First-principles data

Formula & Space group & Case & Theory & Remark & Result & expt. \\
\hline
Cu2TiO4 & Fd-3m & - & PBEsol & - & formation energy per atom -1.55 eV per atom & - \\
CBrAs & R3m & -1.5% biaxial strain in the (0001) plane, other dimensions held & HSE06+BSE & - & binding energy of the first direct exciton 2.546 eV; lowest dipole-allowed exciton energy 3.275 eV & - \\
ordered Mg₀.₂₅Hg₀.₇₅S & R3m & under uniaxial strain of +2% in the [11̄00] direction, other dimensions fixed & PBEsol & - & ΔE vs. the undeformed cell 2.571 meV per atom; applied uniaxial stress (σ > 0 for tension) 1.730 GPa & - \\
C6H3F5O3Se & P-1 & at 1.5 GPa & r2SCAN+rVV10 & - & volume 10.2 A^3/atom & - \\
CoNi5 & P2/m & +0.5% biaxial strain in the (100) plane & SOGGA11 & - & net magnetic moment μ 0.82 μB/atom & - \\
WMoSSe3 & Pm & +1.6% uniaxial strain along [010] & MACE-MPA-0+D3(BJ) (machine-learned potential) & - & volume 20.2 A^3/atom & - \\
CuMnO₂ & R3̄m & - & PBEsol & - & D(E) averaged from about 0.2 eV below to about 0.2 eV above E_F 0.461 states/eV per atom; average band velocity magnitude at E_F 1.931 10⁵ m/s; spin polarization near the Fermi level 92.26 %; highest spin magnetic moment among all atomic sites 3.697 μ_B & CuMnO2 (triclinic low-temperature crednerite (C-1 setting), P-1): ordered moment 3.03 μB (for Mn, 4 K, neutron powder diffraction) \\
ordered Hf₀.₅Zr₀.₅Se₁.₇₅Te₀.₂₅ & Pm & - & r2SCAN & doubtful: the gap is so narrow that the bands may be crossed or inverted & calculated lowest direct bandgap 0.145 eV & - \\